Calculations on trigonal Pt-Ni-Pb compound Pt2Ni3Pb4 in #156 with hybrid DFT (HSE06) yield a density of states within about 0.2 eV of the Fermi level of 0.368 states/eV per atom.
Calculations on monoclinic SrGe2I6 in #12 (under biaxial strain of +2% in the (001) plane) with rev-vdW-DF2 yield an electron effective mass of 0.50 electron masses.
With optB88-vdW, we obtain for 1T-NbSe2 in #164 a density of states within about 0.2 eV of the Fermi level of 0.640 states/eV per atom and a mean Fermi velocity of 4.307 10⁵ m/s.
With DFT (PBEsol), we obtain for MnCo2Al in Fm-3m (-1.5% biaxial strain in the (001) plane) a density of 7.549 g/cm³, a mean distance to the nearest neighbour of 2.426 Å, a shortest distance from Al to its first shell of neighbours of 2.426 Å, a longest distance from Al to its first shell of neighbours of 2.426 Å and a strain normal to the (001) plane of 1.866 %.
With DFT (r2SCAN), we obtain for orthorhombic NiZnAs (nickel zinc arsenide) in #31 a density of states within about 0.4 eV of the Fermi level of 0.402 states/eV per atom and an energy relative to the F-43m structure of 73.90 meV/atom.
With DFT (PBEsol), we obtain for tetragonal Cr-Ir compound Cr2Ir3 in #139 a density of 17.39 g/cm³, a mean distance to the nearest neighbour of 2.569 Å, a lattice constant a of 2.662 Å, a lattice constant c of 18.35 Å and a mean distance from the Ir site to its 12 nearest neighbours of 2.659 Å.
Calculations on bct Sn in #139 with r2SCAN+rVV10 yield a volume of 26.7 Å³ per atom. Measurements on it find a volume of 29.51 Å³/atom (diffraction).
Calculations on WHf2Se3Te3 in Cm (at 4 GPa) with rVV10 yield a volume of 24.4 Å³ per atom.
With DFT-LDA, we obtain for monoclinic Pt-Co-Cu-Al compound PtCo2Cu2Al5 in #12 (remark: doubtful: it includes the strain energy of another functional's geometry) a formation energy of -0.52 eV per atom.
Calculations on rhombohedral Ir-Co-Ag compound IrCo3Ag in #160 with vdW-DF-cx yield a magnetic moment of 1.04 μB per atom.
With rev-vdW-DF2, we obtain for a sheet of As2Se3 (under an in-plane biaxial strain of +1.2%) an electron affinity of 4.79 eV.
With DFT (PBEsol), we obtain for monoclinic Zn3Cd3S2Se4 in #8 a hole mass (harmonic mean over directions) of 0.255 m_e.